Ba2Cu2Cd2S5 (C2/m), -2% uniaxial strain along [001]
functional: DFT (PBEsol)
remark: without LO-TO splitting
maximum zone-center phonon frequency (no LO-TO splitting): 303 cm⁻¹

Ag2 Au1 Sn2 (P3m1)
functional: DFT (PBEsol)
remark: without LO-TO splitting
maximum zone-center phonon frequency (no LO-TO splitting): 154 cm⁻¹

As4 Ga3 In2 Sb1 (R3m), +1% (0001) biaxial strain
functional: DFT (r2SCAN)
remark: without LO-TO splitting
maximum zone-center phonon frequency (no LO-TO splitting): 252 cm⁻¹

rock-salt ZnS (Fm-3m)
functional: r²SCAN+rVV10
remark: without LO-TO splitting
maximum zone-center phonon frequency (no LO-TO splitting): 98 cm⁻¹
experiment: ZnS (F-43m): highest zone-centre phonon 277 cm⁻¹ (Raman scattering at room temperature)

1T-TiS2 (P-3m1), shear strain of +1.12% between the [11-20] and [1-100] directions
functional: rVV10
remark: without LO-TO splitting
maximum zone-center phonon frequency (no LO-TO splitting): 349 cm⁻¹

thortveitite-type Sc2Ge2O7
functional: DFT (r2SCAN)
remark: without LO-TO splitting
maximum zone-center phonon frequency (no LO-TO splitting): 1032 cm⁻¹

In3Ga2As2Bi3 (R3m)
functional: DFT (r2SCAN)
remark: without LO-TO splitting
maximum zone-center phonon frequency (no LO-TO splitting): 233 cm⁻¹

Pb2 S3 Se1 Zn2 (P3m1)
functional: DFT (PBEsol)
remark: without LO-TO splitting
maximum zone-center phonon frequency (no LO-TO splitting): 308 cm⁻¹